Q: What does DFT (PBEsol) give for CsGeI3 (R3m) (+1% biaxial strain in the (11-20) plane)?
A: The atomic volume is 42 Å³/atom.
Measurements on unstrained CsGeI3 (R3m) find a volume of 42.79 Å³/atom (293 K, diffraction).

Task: estimate the MACE-MPA-0 (machine-learned potential) result for PdPtSi (P3m1, trigonal).
Answer: atomic volume 15 Å³/atom